Simulation summary

- Ba4As [Pm-3m]: GGA-PBEsol (remark: without LO-TO splitting) top optical phonon 118 cm⁻¹
- LuPO4 [P4/nbm]: GGA-PBEsol (remark: without LO-TO splitting) top optical phonon 980 cm⁻¹ [experiment: LuPO4 (I41/amd): highest zone-centre phonon 1067 cm⁻¹ (295 K, micro-Raman)]
- B1 CdS, biaxially strained by +1% in the (110) plane: rVV10 (remark: without LO-TO splitting) top optical phonon 125 cm⁻¹ [experiment: CdS (F-43m): highest zone-centre phonon 246 cm⁻¹ (film, 4.1 nm, 100 K, in situ resonant Raman)]
- ScAl2N3 (scandium aluminum nitride) [I-4m2], uniaxial strain ε = -2.25% along [100]: GGA-PBEsol (remark: without LO-TO splitting) top optical phonon 761 cm⁻¹
- rhombohedral Bi2Te3, uniaxial strain ε = +3% along [11-20]: SevenNet-l3i5+D3(BJ) (machine-learned potential) (remark: without LO-TO splitting) top optical phonon 137 cm⁻¹ [experiment: unstrained Bi2Te3 (R-3m): highest zone-centre phonon 132.1 cm⁻¹ (Raman)]
- LuScGe2O7 [C2]: SevenNet-0+D3(BJ) (machine-learned potential) (remark: without LO-TO splitting) top optical phonon 901 cm⁻¹
- AlBiSe (aluminum bismuth selenide) [P21/m], uniaxial strain ε = +2.4% along [010]: rVV10 (remark: without LO-TO splitting) top optical phonon 359 cm⁻¹
- MgCu2SiSe4 [I-42m]: GGA-PBEsol (remark: without LO-TO splitting) top optical phonon 403 cm⁻¹
- Ni-Ga-Pb compound Ni2Ga2Pb [P-3m1]: GGA-PBEsol (remark: without LO-TO splitting) top optical phonon 262 cm⁻¹
- ScSb2Se2S2Br [C2/m], -1% uniaxial strain along [010]: rVV10 (remark: without LO-TO splitting) top optical phonon 277 cm⁻¹
- CaAgI5Br [P1]: PET-OMAD-S (machine-learned potential) (remark: without LO-TO splitting) top optical phonon 188 cm⁻¹
- In2Al2SbAs3 [Cm]: PET-OMat-S+D3(BJ) (machine-learned potential) (remark: without LO-TO splitting) top optical phonon 352 cm⁻¹